We ran MS2 on hexagonal LiO (P63/mmc starting geometry) and found that its formation energy is -1.48 eV per atom. Measurements on it find a formation enthalpy of -634.3 kJ/mol for Li2O2 (298.15 K).

When HgCl2 in Pnma (biaxial ε∥ = +3%, (100) plane) is calculated with HSE06+D3, the lattice constant a is 12.68 Å, the lattice constant c is 4.560 Å, the density is 4.901 g/cm³, the mean distance to the nearest neighbour is 2.289 Å, the shortest distance from Hg to its first shell of neighbours is 2.287 Å and the longest distance from Hg to its first shell of neighbours is 2.292 Å. Experimentally, HgCl2 (Pnma) has a = 12.776, b = 5.986, c = 4.333 Å (on the paper's own axes). Experimentally, unstrained HgCl2 (Pnma) has a density of 5.44 g/cm³.

When C22H18N4O6S2 in P21/c (+0.5% [100] uniaxial strain) is calculated with r²SCAN+D3(BJ)-ATM, the volume is 9.9 Å³ per atom. Measurements on unstrained C22H18N4O6S2 (P21/c) find a volume of 9.99 Å³/atom (123 K, diffraction).

We ran DFT (r2SCAN) on CoPtNi2Si4 in Amm2 (Amm2 configuration, 60% heteroatomic pairs) and found that its density of states within about 0.4 eV of the Fermi level is 0.339 states/eV per atom and its energy relative to the I4mm order with 100% unlike pairs is -0.034 meV/atom.

We ran r²SCAN+D3(BJ) on YBr3 in R-3 and found that its volume is 34.7 Å³ per atom.

We ran DFT (LDA) on C18H14O2S2 in P-1 and found that its electron effective mass is 1.18 electron masses.

We ran revPBE0 on C2H9N4O4P in Cc and found that its theoretical smallest direct gap is 7.406 eV.

We ran DFT (r2SCAN) on Ru5Pt2Si2Ge2 in P3m1 (at 10 GPa) and found that its change in volume is -4.223 %.